Simulation summary

Formula	Symmetry	Case	Method	Remark	Result	lab value
TaNbO₅	Pmm2	tantalum-site molybdenum (7-fold site), 1 in 4	GGA-PBE	-	a-axis lattice constant 3.850 Å; b-axis lattice constant 7.416 Å; lattice parameter c 6.200 Å; average bond length at the dopant site (7 nearest neighbors) 2.063 Å; atomic volume change ΔΩ/Ω0 -0.379 %	-
InGa₂Al₃N₆	Cm	neutral missing aluminum atom (site 3 of 3), 36-atom cell	GGA-PBE	-	cell spin magnetic moment 3 μB; largest atomic spin magnetic moment 0.450 μB	-
α-GeSe	Pnma	sheet, 3 layers	r²SCAN	-	VBM depth below vacuum 4.69 eV	GeSe (orthorhombic layered, Pnma): ionisation energy = 5.48 eV (XPS)
PbGe	F-43m	(110) surface, 11.4 Å film	DFT-LDA	doubtful	electronic density of states near the Fermi level (within about 0.2 eV) 0.278 states/eV per atom	-
Sr2MgH6	-	(10-10) film, about 9 Å thick (on the ordered crystal's own axes), with Br for the outermost H	HSE06@PBE	-	calculated min. direct gap 3.231 eV	-
PtNiCu₂	Cm	(010) facet, 6.6 Å film	PET-OMat-S (machine-learned potential)	-	surface energy σ 1.87 J/m^2	-
YScAlInN₄	Pmm2	-	PET-MAD-S 1.6 (machine-learned potential)	doubtful: the cell and its end members may not have kept one structure	ΔE_mix vs. Pmm2 YScIn₂N₄ and Pmm2 YScAl₂N₄ 86.54 meV per atom	-
PtCu	P3m1	-	DFT-LDA	-	electronic density of states near the Fermi level (within about 0.4 eV) 0.574 states/eV per atom	-
ZrSiO4	P2	-	r²SCAN+D3(BJ)-ATM	-	⟨ε∞⟩ 2.745; zero-frequency electronic refractive index (directional average) 1.657	ZrSiO4 (phase not stated): electronic permittivity = 3.8 (refractive index squared); ZrSiO4 (zircon, I41/amd): refractive index = 1.94 (single crystal, at 589 nm)
Be4SeS3	P-43m	-	LAK	-	cell volume per atom 15.3 A^3/atom	-
GeSiN2O	Cm	Sb substituting for Si, 1 in 6	HSE06@PBE	doubtful	calculated largest Eg near the Fermi energy 1.665 eV	-
Cr	Im-3m	-	MEAM (force field)	-	cell volume per atom 12.0 A^3/atom	volume = 11.99 Å³/atom (diffraction)
ordered Sn₀.₅Ge₀.₂₅Si₀.₂₅	C2/m	-	GGA-PBE	-	a-axis lattice constant 8.567 Å; b-axis lattice constant 8.687 Å; lattice parameter c 6.181 Å; ρ 4.883 g/cm^3; mean nearest-neighbour (NN) spacing 2.559 Å; lattice angle β of the conventional cell 90.07 °	-
monoclinic CoGe	-	(100) facet, 17.1 Å film	PET-OMat-S (machine-learned potential)	-	surface energy σ 1.66 J/m^2	-
MgZnI4	P2/m	-	r²SCAN+D3(BJ)	-	average electron effective mass 0.52 mₑ	-
β-NaFeO2-type MgSiN₂	-	(010) facet, 6.5 Å film	LAK	doubtful: it includes the strain energy of another functional's geometry	surface energy σ 2.07 J/m^2	-
K₄HgP₂	R-3m	-	WC	doubtful: it includes the strain energy of another functional's geometry	E_form -0.38 eV per atom	-
ordered W₀.₅Mo₀.₅N	P3m1	-	GGA-PBEsol	-	cell volume per atom 11.6 A^3/atom	-
NiAgAl2	R3m	(11-20) surface, 4.3 Å film	GGA-PBE	-	mean nearest-neighbour (NN) spacing 2.532 Å; separation of the film's two opposite outermost atomic planes 2.960 Å; separation of the closest pair of atoms 2.335 Å	-
Pb₂SnO₃	P2₁/m	nanosheet, 1 layer	rev-vdW-DF2	-	cleaving energy 0.32 J/m^2	-
zinc-blende AlP	-	(110) facet, 9.7 Å film	PBEsol+D3	-	VBM depth below vacuum 5.60 eV	-
W₃MoS₇Se	P3m1	-	r²SCAN+D3(BJ)-ATM	-	calculated largest Eg near the Fermi energy 0.601 eV; calculated HOMO-LUMO gap 0.601 eV	-
TaWS₄	P-6m2	tantalum-site lanthanum, 1 in 4	PBE+D3(BJ)	-	substitutional energy 2.27 eV	-
β-Y₂Si₂O₇	-	(110) facet, 10.7 Å film	DFT-LDA	doubtful: it includes the strain energy of another functional's geometry	surface energy σ 1.36 J/m^2	-